Calculations on the (0001) surface of NbC (P63/mmc) (4.4 Å film) with GGA-PBE yield a γ_surf of 1.89 J/m². In experiments on NbC (Fm-3m), the mean surface energy is 2.35 J/m². Calculations on a sheet of PtS2 (P-3m1) (4 layers) with PBE+D3(BJ) yield a hole effective mass (harmonic mean over directions) of 9.193 m₀. Calculations on Zr2TaAu (Ama2) with EAM (force field) yield a bulk modulus of 132 GPa. Calculations on zinc-blende HgSe with PET-OMAD-S (machine-learned potential) yield a mean atomic volume of 28.8 A^3/atom. As measured, HgSe (F-43m) has a volume of 28.07 Å³/atom (diffraction). Calculations on the (101) surface of WMoSi4 (P4/mmm) (8.9 Å film) with GGA-PBE yield a vacuum work function of 5.09 eV. Calculations on In2Ga3AlAs6 (P3m1) with r²SCAN yield a lattice constant a of 4.098 Å and a c of 20.34 Å. With PET-OMat-S (machine-learned potential), we obtain for Au2Co2YAs2 (No. 6) a formation energy from the elements of -0.32 eV per atom. Calculations on ruthenium replacing titanium (Ru(Ti)) in a sheet of TiBr3 (substituted fraction x = 1/8) with HSEsol yield a M_tot per cell of 6 μ_B and a maximum spin magnetic moment on a single atom of 0.848 μ_B.